Q: What does WC give for Ba3Sr3Pb2SbGe3 in C2, #5?
A: The electronic density of states near the Fermi level (within about 0.4 eV) is 0.512 states/eV per atom.

Task: estimate the HSE06 result for Sr2SnO4 in P42/ncm, #138.
Answer: calculated lowest direct bandgap 4.610 eV and median energy of optical excitations 10.91 eV
Experiment gives Sr2SnO4 (Cmce) an optical gap of 4.6 eV (roughly, at an unstated temperature, by optical absorption).

Task: estimate the PBEsol+DMFT result for Sr2CoO2Cl2 in I4/mmm, #139.
Answer: largest long-lived d-shell local moment in the paramagnetic state 2.853 μ_B and largest instantaneous d-electron local moment 2.883 μ_B

Task: estimate the r2SCAN result for Nb4Pd4Si3Ge in Pm (-2.4% uniaxial strain along [010]).
Answer: calculated electronic band gap 0.00 eV

Q: What does PBEsol give for CoNi2Ge4 in C2/m?
A: The heat of formation is -0.25 eV atom⁻¹.

Q: What does vdW-DF-cx give for HgZn5S4Te2 in R3, #146?
A: The hole effective mass (harmonic mean over directions) is 0.306 m_e.

Q: What does SevenNet-l3i5 (machine-learned potential) give for Ti3Fe4Sn in P4/mmm, #123?
A: The softest optical mode frequency at q = 0 (negative if unstable) is 76.65 cm-1.

Task: estimate the r2SCAN result for SrPdNi4 in P-6m2.
Answer: average volume per atom 15.2 Å³/atom

Q: What does r2SCAN give for Sc4ZrAg in P4/mmm, #123 (+2.4% biaxial strain parallel to (001))?
A: The average volume per atom is 23.5 Å³/atom.

Q: What does PBEsol give for Y2FePt3Si4 in P-4m2, #115?
A: The electronic density of states near the Fermi level (within about 0.2 eV) is 0.409 states/eV per atom, the GH is 69.46 GPa, the Hill Young's modulus EH is 183.5 GPa, the single-crystal elastic constant C11 is 251.9 GPa, the single-crystal elastic constant C12 is 113.2 GPa and the single-crystal elastic constant C13 is 139.7 GPa.

Q: What does PBEsol+DMFT give for PtCo3Ag3Cu in P-4m2, #115?
A: The largest long-lived d-shell local moment in the paramagnetic state is 1.712 μ_B and the largest instantaneous d-electron local moment is 1.890 μ_B.

Q: What does HSE06+D3(BJ) give for Se2Cl in C2/m, #12?
A: The calculated lowest direct bandgap is 1.737 eV.

Q: What does PBEsol give for SrFe2Se4 in I4/m, #87?
A: The electronic density of states near the Fermi level (within about 0.2 eV) is 0.707 states/eV per atom, the DOS spin polarization near EF is -20.05 % and the maximum site-projected spin moment is 0.446 μ_B.

Task: estimate the PBEsol result for CsCuF6 in R-3, #148.
Answer: K0 14 GPa

Task: estimate the rev-vdW-DF2 result for Ga3AlSe3S in P3m1, #156 (at 3 GPa).
Answer: threshold energy for strong absorption (10 per micrometer) 2.709 eV, spectral reflectance at 589 nm 29.60 %, RI at 589 nm 3.385, extinction coefficient at 589 nm 0.067, RI at 193 nm 1.987 and extinction coefficient at 193 nm 2.449

Q: What does r2SCAN give for MoIr3 in P63/mmc (-1.5% uniaxial strain along [1-100])?
A: The calculated electronic band gap is 0.00 eV.

Q: What does LDA give for HfMoN2 in P-6m2 (-1.5% biaxial strain in the (10-10) plane)?
A: The electronic density of states near the Fermi level (within about 0.2 eV) is 0.373 states/eV per atom.

Task: estimate the HISS result for HfTiZr4In4 in P4/m.
Answer: calculated electronic band gap 0.00 eV

Task: estimate the LDA+SOC result for β-HgS in F-43m (remark: doubtful: it includes the strain energy of another functional's geometry).
Answer: heat of formation -0.25 eV atom⁻¹
Measurements on it find a formation enthalpy of -53.6 kJ/mol (metacinnabar, 298.15 K).

Task: estimate the HSE06 result for Ag2MnGeSe4 in I-42m, #121.
Answer: calculated electronic band gap 0.99 eV

Q: What does r2SCAN give for CaGa2Te4 in Cccm?
A: The hole effective mass (harmonic mean over directions) is 0.458 m_e.

Task: estimate the SCAN+rVV10 result for ordered PuSe0.25S0.75 in Pm-3m, #221 (+2.4% (001) biaxial strain, out-of-plane dimension fixed).
Answer: magnetization M 2.91 Bohr magnetons per atom

Q: What does PBEsol give for Ta4SnC2As in P-6m2, #187 (+1.6% biaxial strain parallel to (0001))?
A: The average volume per atom is 14.9 Å³/atom.

Q: What does PBEsol give for Sr2HfSe4 in P21/m?
A: The heat of formation is -1.63 eV atom⁻¹.